[r2SCAN+rVV10] orthorhombic InC (indium carbide) (Pma2): heat of formation = 0.01 eV per atom
[DFT (r2SCAN)] orthorhombic Sc2WN4 (scandium tungsten nitride) (Imma): volume = 12.4 Å3/atom
[DFT (r2SCAN)] Bi2O3 (P63mc): heat of formation = -1.23 eV per atom; vs lab value: Bi2O3 (monoclinic, P21/c): formation enthalpy -574 kJ/mol (298 K)
[DFT (r2SCAN)] trigonal ScIn5O4 (scandium indium oxide) (P-3): net magnetic moment μ = 0.00 μB/atom
[DFT (r2SCAN)] orthorhombic LaCoHf2N4 (lanthanum cobalt hafnium nitride) (Cmcm): heat of formation = -1.51 eV per atom
[DFT (r2SCAN)] monoclinic MgCr3S4 (magnesium chromium sulfide) (C2/c): theoretical density = 3.79 g cm⁻³, cohesive energy of the solid = 4.03 eV per atom
[DFT (r2SCAN)] tetragonal Ta2TcC2 (tantalum technetium carbide) (P4/nmm): net magnetic moment μ = 0.00 μB/atom
[hybrid DFT (HSE06)] cubic HfNaO6RbTe (F-43m): calculated E_gap = 4.45 eV
[r2SCAN+rVV10] tetragonal AgGa2As (silver gallium arsenide) (P4/mmm): volume = 18.2 Å3/atom
[DFT (r2SCAN)] rhombohedral Ga2V2S5 (gallium vanadium sulfide) (R-3m): volume = 19.7 Å3/atom
[r2SCAN+rVV10] CaGeP2 (I-42d): volume = 22.7 Å3/atom
[the RPA on formation and cohesion (on r2SCAN's orbitals)] MgMoN2 (P63/mmc): ACFDT-RPA formation energy = -0.96 eV per atom, RPA atomization energy per atom = 5.27 eV per atom
[r2SCAN+U] Ni2SiO5 (P21/c): heat of formation = -1.66 eV per atom
[DFT (r2SCAN)] NiPd2Zn (I4/mmm): volume = 13.4 Å3/atom
[DFT (r2SCAN)] CaFe2O4-type O4SrY2: volume = 14.6 Å3/atom; vs lab value: volume 14.58 Å³/atom (diffraction)
[derived from HSE06 under pressure (with r2SCAN's cells and pressures)] rhombohedral CoRhO3 (cobalt rhodium oxide) (R3c): decrease in the difference between the HSE06 minimum direct and fundamental gaps for a 1% volume expansion = 1 meV
[r2SCAN+U] orthorhombic CuO5Si2 (Pmma): B0 = 52 GPa
[HSEsol] monoclinic F6HNaTi (C2/c): volume = 16.4 Å3/atom
[r2SCAN+U] triclinic MnFeO3 (manganese iron oxide) (P-1): theoretical density = 5.17 g cm⁻³, decomposition energy (negative if stable) = 24 meV atom⁻¹; vs lab value: MnFeO3 (bixbyite, Ia-3): density 5.032 g/cm³ (X-ray)
[DFT (r2SCAN)] orthorhombic intermetallic Y3Au2Ga9 (Immm): volume = 18.8 Å3/atom
[r2SCAN+rVV10] CsRb2TlAt4 (Pmm2): heat of formation = -1.27 eV per atom
[r2SCAN+rVV10] tetragonal AlAsIn2P2 (I-4m2): calculated E_gap = 1.39 eV
[DFT (r2SCAN)] tetragonal intermetallic Mn3FeNi4 (I4/mmm): B0 = 155 GPa
[r2SCAN+rVV10] rhombohedral ordered LaSb0.8P0.2 (R3m): volume = 33.3 Å3/atom